Computed values

Ni₂ZnO₄ in Imma | DFT-PBEsol | density of states N(E) averaged over approximately E_F ± 0.4 eV 0.565 states/eV per atom | spin polarisation near the Fermi level 16.42 % | largest single-site spin moment (m_max) 0.979 μ_B
Ta₂CSi in Pmc2₁ | PET-OMAD-S (machine-learned potential) (remark: doubtful: it relaxed to a cell whose proportions differ from the given one's by over 8%) | average volume per atom 14.4 Å3/atom
Sn₃ZrS₈ in R3̄m | PET-OMAD-S+D3(BJ) (machine-learned potential) | bulk modulus B_0 45 GPa
Au₂K₂GeSe₄ in Fddd | DFT-PBE | G_H 6.69 GPa | VRH Young's modulus 17.47 GPa | Voigt-Reuss-Hill Poisson ratio ν_VRH 0.306 | polycrystalline longitudinal elastic wave velocity v_l 2.118 km/s | polycrystalline shear wave velocity 1.120 km/s
GeZnO₂ in P4/nmm | DFT-PBEsol | average volume per atom 14.6 Å3/atom
cubic perovskite MgRbF₃ | DFT-PBEsol | calculated density 4.153 g/cm³ | mean nearest-neighbour (NN) spacing 2.195 angstrom | lattice parameter a 4.055 angstrom | mean distance d_avg of the 12 nearest atoms from the Rb site 2.867 angstrom
W3Pd2Si4 in C2/m | MACE-MPA-0 (machine-learned potential) | softest optical mode frequency at q = 0 (negative if unstable) 57.47 cm-1
LuSi2 in P6/mmm, +1.5% biaxial strain in the (0001) plane | MACE-MPA-0 (machine-learned potential) | average volume per atom 18.0 Å3/atom; vs experiment: unstrained LuSi2 (P6/mmm): volume = 16.44 Å³/atom (diffraction)
GeSi4C5 in I-4m2, +1.2% uniaxial strain along [110] | DFT (LDA) | computed minimum direct energy gap 1.556 eV
RbNbO3 in Pm, on the lattice of KNbO3 | DFT-PBEsol | mean nearest-neighbour (NN) spacing 2.084 angstrom | mean distance d_avg of the 12 nearest atoms from the Rb site 2.831 angstrom
CsBrF in I4/mmm, ε_biax = -0.75% in the (001) plane | DFT-PBEsol | conduction-band effective mass 1.28 m_0
NdPO4 in P6222 | DFT-PBEsol | calculated density 4.361 g/cm³ | mean nearest-neighbour (NN) spacing 1.686 angstrom | lattice parameter a 7.068 angstrom | c-axis length 6.317 angstrom | mean distance d_avg of the 8 nearest atoms from the Nd site 2.454 angstrom; vs experiment: a = 6.99, c = 6.35 Å (hexagonal); NdPO4 (monazite, P21/c): density = 5.43 g/cm³ (natural mineral, calculated from cell)